Computed values

DFT (PBEsol) predicts that TiMoNiSi3 (space group Amm2, orthorhombic) has a calculated band gap of 0.0 eV.
DFT (PBEsol) gives Ru2IrCo3Ni2 (space group Pmmm, orthorhombic) a calculated band gap of 0.0 eV.
DFT (PBEsol) predicts that Zr2VFe3 (space group R-3m) (spins up-up-down) has a calculated band gap of 0.0 eV.
optB88-vdW predicts that C7H10O5 (space group P2_1, monoclinic) (at p = 0.5 GPa) has a calculated band gap of 4.5 eV.
DFT (PBEsol) predicts that Co3Si2 (space group P4/mmm, tetragonal) has a calculated band gap of 0.0 eV.
HSE06 hybrid DFT gives Ge6SiO8 (space group F-43m, cubic) a calculated band gap of 3.5 eV.
OFR2 predicts that 1T-TaS2 (space group P-3m1, trigonal) (ε_[11-20] = -1%, uniaxial) has a calculated band gap of 0.0 eV.
GW (G₀W₀@PBE) predicts that HfN (space group P63/mmc) (started as P63/mmc) has a calculated band gap of 0.0 eV. In the lab, HfN (Fm-3m) shows a band gap of 0 eV (a metal, no gap).
HSE06 hybrid DFT predicts that fluorite-type SnO2 (space group Fm-3m, cubic) has a calculated band gap of 1.6 eV. As measured, SnO2 (rutile, P42/mnm) has a band gap of 3.7 eV.
HSEsol gives K2MnI6 (space group Fm-3m, cubic) a calculated band gap of 0.0 eV.
HSE06 hybrid DFT gives monoclinic Cu2SiS3 (space group Cc, monoclinic) ((001) plane strained biaxially by +1.5%) a calculated band gap of 2.5 eV. In the lab, unstrained Cu2SiS3 (Cc) shows a band gap of 2.56 eV (powder).
DD-RSH-CAM gives In6WO12 (space group R-3) a calculated band gap of 4.5 eV.